DFT results

compound; space group; case; method; remark; result; observed
InGaNAs; P3m1, #156; -; PET-OMAD-S+D3(BJ) (machine-learned potential); -; bulk modulus B_0 92 GPa; -
YSc2InN4; I-4m2, #119; [001] axis strained uniaxially by -2%; PBEsol; -; average volume per atom 12.3 Å³ per atom; -
GaB2N2As; P3m1, #156; at 7.5 GPa; PBEsol; -; volume strain ε_V -3.631 %; -
ScAl2N3; Cm, #8; -; PET-MAD-S 1.6 (machine-learned potential); -; average volume per atom 11.6 Å³ per atom; -
TiSeTe; -; two-dimensional crystal; optB88-vdW; -; calculated E_g 0.00 eV; -
AuCu3-type YIn3; -; -; rSCAN; -; average volume per atom 24.4 Å³ per atom; volume = 24.33 Å³/atom (diffraction)
Na6ZnGe2; C2/m, #12; in the unit cell of Na6ZnSn2; PBEsol; -; electronic DOS in a window of about ±0.2 eV centered on the Fermi energy 0.109 states/eV per atom; -
NaBiO2; R-3m; -; PBE; -; average electron effective mass 0.34 mₑ; -
MnPtAgPb; P-43m, #215; -; PBE; doubtful: it includes the strain energy of another functional's geometry; formation energy per atom 0.11 eV/atom; -
ordered Mg0.5Zn0.5O; P-4m2, #115; -; HSEsol; -; calculated E_g^dir 3.581 eV; Mg0.5Zn0.5O (alloy, P63mc): band gap = 4.5 eV (film)
TlO4Cl; F-43m; +2.25% biaxial strain in the (110) plane, other dimensions held; PBE; doubtful; hole effective mass (harmonic mean over directions) 3.750 mₑ; -
rock-salt PbTe; Fm-3m; -; GW (G0W0 from PBE); -; calculated E_g^dir 1.086 eV; smallest direct gap = 0.32 eV (rocksalt, 300 K, direct)
Mo3ReS5Se3; P3m1, #156; -; r2SCAN+rVV10; -; electronic DOS in a window of about ±0.4 eV centered on the Fermi energy 0.272 states/eV per atom; -
NbMoN2; P-6, #174; -; rSCAN; doubtful: it includes the strain energy of another functional's geometry; formation energy per atom -0.86 eV/atom; -
YFe2Si2; I4/mmm; +1% biaxial strain in the (001) plane; PW91; -; electronic DOS in a window of about ±0.2 eV centered on the Fermi energy 0.852 states/eV per atom; -
Ni6GeSi5; Pmm2, #25; biaxial ε_∥ = -2.4%, (001) plane; GFN1-xTB (tight binding); doubtful: it relaxed to a cell whose proportions differ from the given one's by over 8%; "energy difference ΔE with respect to the unstrained lattice 5.600 meV per atom; average of the two in-plane principal stresses (tension taken as positive) -3.143 GPa"; -